We ran SevenNet-0 (machine-learned potential) on HfTi2VS8 in Pmmm (+2% biaxial strain in the (100) plane, other dimensions held) and found that its strain energy per atom is 7.657 meV atom⁻¹ and its half-trace of the in-plane stress tensor (compression negative) is 2.873 GPa.

When ordered Cd0.5Hg0.5S in #115 (+4.5% [110]/[001] shear strain) is calculated with Stillinger-Weber (force field), the lowest q = 0 optical phonon frequency ν_opt (minus sign if imaginary) is 102.2 1/cm.

When ScInAl2O6 in #146 (uniaxial [0001] strain of -1.5%) is calculated with DFT-PBE, the unit-cell parameter a is 5.168 angstrom, the lattice parameter c is 13.23 angstrom, the mass density is 5.041 g cm⁻³, the ⟨d_NN⟩ is 1.938 angstrom, the minimum first-shell coordination distance d_min of Al is 1.893 angstrom and the longest Al–X distance (X = first-shell neighbor) is 2.000 angstrom.

When InAl2As2Sb in Imm2 (-2% uniaxial strain along [001]) is calculated with hybrid DFT (HSE06), the theoretical band gap is 1.15 eV.

We ran DFT-PBEsol on ZrPtSi4 in Amm2 and found that its near-Fermi-level density of states (DOS, window half-width ≈ 0.2 eV) is 0.470 states/eV per atom.

We ran DFT (LDA) on TaWCrC in #164 (uniaxial [0001] strain of -1.2%) and found that its V/N is 12.5 Å³ per atom.

We ran LAK on InGaP2 in R-3m (remark: doubtful) and found that its average Fermi velocity is 6.461 10⁵ m/s.

When a 2D slab of NbWS2Se2 (+0.75% in-plane biaxial strain) is calculated with SevenNet-0 (machine-learned potential), the strain energy per atom is 1.317 meV atom⁻¹ and the mean in-plane 2D stress (positive = tensile) is 0.860 N/m.

When LuVAs2Cl2 in #6 is calculated with PBE+D3(BJ), the formation energy from the elements is -0.86 eV atom⁻¹.

When BaPb in Cmcm is calculated with DFT-PBEsol, the unit-cell parameter a is 5.306 angstrom, the unit-cell parameter b is 12.67 angstrom, the lattice parameter c is 4.792 angstrom, the mass density is 7.105 g cm⁻³ and the ⟨d_NN⟩ is 3.375 angstrom. Measurements on BaPb (Cmcm) find a = 5.29, b = 12.6, c = 4.78 Å (on the paper's own axes).

When Pb2Si3C4Ge in P3m1 (+1.5% biaxial strain in the (0001) plane) is calculated with rev-vdW-DF2, the theoretical band gap is 0.00 eV.

When ordered SnS1.75Se0.25 in #156 (+1.2% biaxial strain parallel to (0001)) is calculated with PBE+D3(BJ), the theoretical band gap is 0.86 eV.